Calculated properties

- SmNaP$_{2}$S$_{6}$ [P2$_{1}$/c]: AM05 volume 22.3 Å³/atom [measured: volume = 21.80 Å³/atom (diffraction)]
- calcium magnesium orthosilicate olivine: r²SCAN+D4 volume 12.0 Å³/atom [measured: volume = 12.20 Å³/atom (diffraction)]
- gamma-tin(IV) nitride: PBEsol, at 300 K with vibrations, on the crystal relaxed again in that volume 13.3 Å³/atom
- KVO3 [Pbcm]: PBE0 volume 16.3 Å³/atom [measured: volume = 15.87 Å³/atom (diffraction)]
- GaBa$_{2}$Se$_{4}$ [P2$_{1}$/c]: PBE+D3 volume 30.0 Å³/atom
- CsCl-type GaRu: BEEF-vdW volume 14.1 Å³/atom [measured: volume = 13.64 Å³/atom (diffraction)]
- NdFeO3 [Pnma]: B3LYP volume 12.2 Å³/atom [measured: volume = 11.82 Å³/atom (293 K, diffraction)]
- chalcopyrite AgGaS2 [I-42d]: PBE+D3 volume 21.3 Å³/atom [measured: volume = 21.15 Å³/atom (diffraction)]
- K2CuIn3Se6 [C2/c]: HSE06+D3 (remark: it relaxed far from the starting structure) volume 27.6 Å³/atom [measured: volume = 28.88 Å³/atom (293 K, diffraction)]
- A15 V3Ga [Pm-3n]: optB86b-vdW volume 13.4 Å³/atom
- C15 YIr2 [Fd-3m]: r²SCAN+D4 volume 17.7 Å³/atom [measured: volume = 17.58 Å³/atom (diffraction)]
- alpha-vanadium hemicarbide: LDA volume 10.4 Å³/atom [measured: volume = 10.99 Å³/atom (diffraction)]